First-principles data

Calculations on boron nitride (F-43m) ((001)-plane biaxial strain: +1%, cell clamped out of plane) with PBEsol+D3(BJ) yield an elastic strain energy of 3.487 meV/atom and an average of the two in-plane principal stresses (tension taken as positive) of 9.428 GPa. With PET-OMAD-S (machine-learned potential), we obtain for In2BPSb2 (I-4m2) an average volume per atom of 25 Å³/atom. With SevenNet-0 (machine-learned potential), we obtain for NaNCO (R3m) ((0001) in-plane biaxial strain of +1%) an elastic strain energy of 0.381 meV/atom and an average of the two in-plane principal stresses (tension taken as positive) of 0.405 GPa. Calculations on SrAs2O6 (P-31m) with PBEsol yield a Hill-averaged shear modulus GH of 61.87 GPa, an E_Hill of 158.5 GPa, a c11 of 277.6 GPa, a c12 of 109.4 GPa, a c13 of 57.65 GPa and a c33 of 149.8 GPa. Calculations on ordered Ga0.25Al0.75As (R3m) (lattice parameters set to InAl3As4 values) with PBEsol yield a calculated minimum direct band gap of 0.836 eV. Measurements on unstrained Ga0.25Al0.75As (alloy, F-43m) find a smallest direct gap of 2.42 eV (300 K, Schottky barrier photoresponse). With PW91, we obtain for PtZrGe (F-43m) a bulk modulus of 144 GPa. Calculations on Ge2SiC (P-4m2) (-1.5% biaxial strain in the (001) plane) with LDA yield a D(E) averaged from about 0.2 eV below to about 0.2 eV above EF of 0.068 states/eV per atom. Calculations on ordered InP0.5As0.5 (R-3m) with PBEsol yield an enthalpy of formation of 0.0 eV/atom. Calculations on WHfCN (P3m1) with LDA yield a calculated bandgap energy of 0.0 eV. Calculations on YNi2 (Fd-3m) with PBEsol yield an electron-phonon coupling constant λ of 0.141 and a conduction-electron mean free path at 300 K of 10.90 nm. Calculations on HfNbN (P3m1) with PBEsol yield a bulk resistivity at room temperature of 34 micro-ohm cm. Calculations on Ag3RbBr4 (Pm-3m) with LDA (remark: doubtful: the gap is so narrow that the bands may be inverted) yield a directional harmonic mean hole mass ⟨1/mh*⟩⁻¹ of 0.659 m₀. Calculations on B1 potassium hydride with PET-OMAD-S (machine-learned potential) yield a Hill-averaged shear modulus GH of 10.78 GPa, an E_Hill of 25.77 GPa, a c11 of 30.99 GPa, a c12 of 5.65 GPa, a c44 of 9.67 GPa and a highest Γ-point phonon frequency of the simulation cell of 756.5 cm^-1. With PBE, we obtain for ScInAl2N4 (P4mm) (remark: doubtful: it includes the strain energy of another functional's geometry) an enthalpy of formation of -0.9 eV/atom. With PET-OMat-S (machine-learned potential), we obtain for RhCuIn2 (P4/mmm) an enthalpy of formation of -0.1 eV/atom. Calculations on rocksalt barium selenide (Fm-3m) (at 6 GPa) with WC yield a calculated bandgap energy of 1.6 eV. In experiments on BaSe (Fm-3m) at ambient pressure, the band gap is 3.58 eV. With PET-OMAD-S (machine-learned potential), we obtain for Zn2Na (Fd-3m) a bulk modulus of 40 GPa. Calculations on AlCuRh (F-43m) with LDA yield a D(E) averaged from about 0.2 eV below to about 0.2 eV above EF of 0.433 states/eV per atom, an average electron speed at the Fermi level of 5.906 10⁵ m/s, a Hill-averaged shear modulus GH of 7.34 GPa, an E_Hill of 21.70 GPa, a c11 of 174.1 GPa and a c12 of 157.9 GPa. With r2SCAN, we obtain for NaCl-type lanthanum phosphide an average volume per atom of 28 Å³/atom. Measurements on LaP (Fm-3m) find a volume of 27.34 Å³/atom (diffraction). Calculations on niobium arsenide (I4_1md) (at 10 GPa) with PBEsol yield a ΔV/V of -4.943 %. Calculations on ordered Zr0.5Ti0.5O2 (I-4m2) with PET-OMAD-S (machine-learned potential) (remark: doubtful: the cell and its end members may not have kept one structure) yield a TiO2–ZrO2 mixing energy (I41/amd endmembers as reference) of 29.00 meV/atom. With HSE06, we obtain for PdAsS (P2_13) a calculated bandgap energy of 0.0 eV. Calculations on rhodium with PBEsol yield a c44 of 213.0 GPa, a νH of 0.254, a longitudinal sound speed in the polycrystalline material of 6.483 km/s, a vt (polycrystal) of 3.724 km/s and a ΘD (elastic) of 516.8 K. Experimentally, it has a C44 of 184 GPa (single crystal), a Poisson's ratio of 0.26 (fcc, 298 K, annealed), a longitudinal speed of sound of 6190 m/s, a transverse speed of sound of 3465 m/s (polycrystal, 293 K) and a Debye temperature of 480 K (fcc). With PBE, we obtain for ordered Sc0.25Ga0.25Al0.5N (P4mm) a directional harmonic mean hole mass ⟨1/mh*⟩⁻¹ of 0.325 m₀. With vdW-DF-C09, we obtain for Ag2PbS2 (P-3m1) a lowest optical phonon frequency at Γ (imaginary shown as negative) of 60.64 cm^-1. Calculations on greenockite (cadmium sulfide) (at 6 GPa) with PW91 yield a calculated bandgap energy of 1.4 eV. Measurements on CdS (hexagonal, P63mc) at ambient pressure find a band gap of 2.42 eV. Calculations on NaCl-type lanthanum monotelluride ((111) in-plane biaxial strain of -3%) with r2SCAN yield a bulk resistivity at room temperature of 25 micro-ohm cm. Experiment gives unstrained LaTe (NaCl type, Fm-3m) a resistivity of 50 μΩ cm. With PBEsol+D3, we obtain for gahnite (zinc aluminate) an average volume per atom of 9 Å³/atom. When it is measured, the volume is 9.46 Å³/atom (diffraction). Calculations on InBa2SbO6 (Fm-3m) with SevenNet-l3i5 (machine-learned potential) yield an average volume per atom of 15 Å³/atom. With LAK, we obtain for cubic Laves phase Al2Ca a D(E) averaged from about 0.2 eV below to about 0.2 eV above EF of 0.406 states/eV per atom. Calculations on rocksalt tantalum carbide (Fm-3m) with LDA yield an average volume per atom of 11 Å³/atom. Experiment gives it a volume of 11.04 Å³/atom (diffraction). Calculations on ThCr2Si2-type Co2SrSi2 (I4/mmm) (lattice parameters set to LaCo2Si2 values) with PBEsol yield a calculated bandgap energy of 0.0 eV.